According to a hybrid's calculation of manganese's light (HSE06 ΔSCF on r²SCAN+U's structure, scaled to measurement), CaCd(AsO4)(OH) [Pnnm] has a photon energy of Mn(II) emission of 1.8 eV.

At the r²SCAN+rVV10 level, Au₄Ag₂Sr [I4/mmm] shows an average volume per atom of 19.9 A^3/atom.

According to r²SCAN, a (011)-oriented surface of Nb₂Sc₆C₇ [C2] has an E_surf of 1.63 J/m^2.

According to HSE06, Mg₃Li₁₅N₇ [P3m1] has a theoretical smallest direct band-gap energy Eg,dir of 2.69 eV.

At the r²SCAN+rVV10, against HSE06's band edges level, a Ge dopant on an As site in Al₂LiAsS₂ [I4̄m2] shows a depth of the donor charge transition level from the CBM of 2.24 eV, an acceptor energy level EA measured from the top of the valence band of 1.27 eV, a distance of the deepest charge transition level from the closer band edge of 1.27 eV, a photon energy at the acceptor emission maximum of 1.11 eV and a classical barrier for nonradiative carrier capture of 0.75 eV.

According to r²SCAN, TiCl3F [I41/a] has a magnetic moment per atom of 0.00 μB per atom.

At the r²SCAN+U level, the (0001) surface of VMoO3 [R-3] (on: cation) shows a ΔE_ads(H₂O) at a metal/metalloid cation site of -0.86 eV, a ΔE_ads(NH₃) at a metal/metalloid cation site of -0.92 eV and a ΔΔE_ads(H₂O − NH₃) at a metal/metalloid ion site of 0.06 eV.

At the r²SCAN+rVV10 level, Sc₉K₂RbTe₁₂ [C2/m] shows a density ρ of 5.02 g/cm³, a decomposition energy ΔEd (compound minus competing phases) of 1 meV per atom, an E_coh per atom of 4.37 eV/atom and a DOS(EF) of 0.36 per eV per atom.